Calculated properties

NdBiOS₂ (P4/nmm) by HSE06+D3 (remark: 4f levels left out) → calculated minimum vertical gap between the valence and conduction bands 1.11 eV
B3 lithium chloride by HSE06 hybrid DFT → highest Γ-point phonon frequency without LO–TO splitting (HSE06) 312 cm-1, HSE06 integrated intensity of the strongest infrared band 534 km/mol per formula unit, volume-normalized sum of all IR mode intensities calculated with HSE06 12.97 km/mol per Å³, HSE06 IR intensity ratio I_max/ΣI 100 %, HSE06 frequency of the most intense IR mode 312 cm-1 [experiment: LiCl (Fm-3m): highest zone-centre phonon 201 cm⁻¹ (film, far-infrared transmission)]
BaBiSb (P6̄m2) by GGA-PBEsol → magnetic moment 0.00 μB/atom
ZrV₃O₈ (Pc) by r2SCAN+U → magnetic moment 0.25 μB/atom
TiCrSi₄ (F222) by r2SCAN meta-GGA → incompressibility 137 GPa
TaCrGe (P-62m), (10-11) surface, no spin by GGA-PBEsol → specific surface energy 2.65 J m-2
Sr₃Mg₃Mn₂Pt₄O₁₈ (C2/m) by HSE06 hybrid DFT → calculated minimum vertical gap between the valence and conduction bands 2.95 eV
Fe₉Ga₂Ge₃Te₈ (P3m1) by r2SCAN meta-GGA (remark: the magnetic order is undecided) → site magnetic moment (max.) 3.34 μB, spontaneous magnetization 0.35 T, absolute DOS spin polarization at E_F 0.00 %, energy of the lowest non-ferromagnetic order relative to the ferromagnetic state 0.0 meV per magnetic atom